First-principles data

Task: estimate the HSE06+D3(BJ) result for SrMn2O8 (P-3m1).
Answer: computed Eg^dir 2.954 eV and harmonic average of the effective mass of holes over crystal directions 2.653 mₑ

Q: What does mBEEF give for C23H25NO4 (P-1)?
A: The computed Eg^dir is 2.116 eV.

Q: What does r2SCAN give for Mn5B2 (C2/c) (remark: doubtful)?
A: The atomic volume is 10.7 A^3/atom.

Task: estimate the r2SCAN result for Y2ZrO2 (I4/mmm).
Answer: atomic volume 22.2 A^3/atom

In the lab, SrZrO3 (Pnma) shows a bulk modulus of 157 GPa (powder, quoted from McKnight et al. and Knight and Bull).
Task: estimate the r2SCAN result for SrZrO3 (R-3).
Answer: B0 125 GPa

Q: What does AM05 give for ZnSb2SeSCl2 (Cm)?
A: The harmonic average of the effective mass of holes over crystal directions is 0.673 mₑ.

Q: What does PET-MAD-S 1.6 (machine-learned potential) give for La2GaTe (Cmcm)?
A: The lowest zone-centre optic mode frequency (negative when imaginary) is 29.94 cm-1.

Task: estimate the r2SCAN result for TaNbW2 (Pmmm) ((001)-plane biaxial strain: +1.5%).
Answer: N(E) within ~0.2 eV of EF 0.717 states/eV per atom, ⟨vF⟩ 6.516 10⁵ m/s, strain energy 6.139 meV atom⁻¹ and average of the two in-plane principal stresses (tension taken as positive) 4.021 GPa

Task: estimate the mBEEF result for TiMoPtSi3 (Amm2) (+2.4% strain along [001], no Poisson relaxation).
Answer: N(E) within ~0.2 eV of EF 0.539 states/eV per atom

Task: estimate the HSE06+D3 result for C7H9NO2Se (P1) (+2.4% strain along [001], no Poisson relaxation).
Answer: nearest-neighbor distance averaged over all atoms 1.187 Å, shortest N–neighbor distance in the first coordination shell 1.022 Å and maximum first-shell bond length around nitrogen 1.026 Å

Q: What does MEAM (force field) give for MnCoNi14 (Amm2) (-3.6% uniaxial strain along [010], other dimensions held)?
A: The strain energy is 16.12 meV atom⁻¹ and the uniaxial tensile stress (negative in compression) is -13.91 GPa.

Q: What does r2SCAN-L give for WCu3 (Fm-3m)?
A: The atomic volume is 12.8 A^3/atom.

Task: estimate the r2SCAN result for Fe4CoCu3B4 (Amm2).
Answer: net spin moment 0.83 μ_B/atom

Task: estimate the HISS result for Mn2Au4Zn3 (C2/m).
Answer: net spin moment 1.03 μ_B/atom

Q: What does PET-OMat-S (machine-learned potential) give for NbPt8 (I4/mmm)?
A: The lowest zone-centre optic mode frequency (negative when imaginary) is 89.93 cm-1.

Task: estimate the PET-OMat-S (machine-learned potential) result for GaAl2As3 (P3m1).
Answer: modulus of rigidity (Hill average) 39.65 GPa, Young's modulus (Voigt–Reuss–Hill average) 98.65 GPa, VRH Poisson's ratio 0.244, empirically estimated Vickers hardness 5.988 GPa, polycrystalline longitudinal sound velocity 5.356 km/s and vt (polycrystal) 3.117 km/s

Q: What does PBEsol give for W2Mo2P5As3 (Cm) (P = 6 GPa)?
A: The N(E) within ~0.4 eV of EF is 0.207 states/eV per atom.

Q: What does rev-vdW-DF2 give for Ti2ZrSe5Te (P3m1) ((0001)-plane biaxial strain: -3%)?
A: The atomic volume is 22.5 A^3/atom.

Q: What does PET-OMAD-S (machine-learned potential) give for Hf3TiRh4Si4 (Cm)?
A: The B0 is 180 GPa.

Task: estimate the AM05 result for Bi2VAsO8 (I-4).
Answer: atomic volume 12.8 A^3/atom

Task: estimate the BLYP result for LaAu4Cd3 (P4/mmm) (using the LaAu4Al3 cell parameters).
Answer: N(E) within ~0.2 eV of EF 0.457 states/eV per atom

Task: estimate the rSCAN result for Sr2Au3AlGa4 (P-4m2).
Answer: N(E) within ~0.2 eV of EF 0.398 states/eV per atom

Task: estimate the rev-vdW-DF2 result for GeSn2Zn3O6 (P4mm) (P = 1 GPa).
Answer: atomic volume 14.7 A^3/atom

Experiment gives unstrained CdSnO3 (ilmenite, R-3) a band gap of 3.07 eV.
Q: What does LDA give for ilmenite CdSnO3 (R-3) (-2% [11-20] uniaxial strain)?
A: The computed energy band gap is 0.99 eV.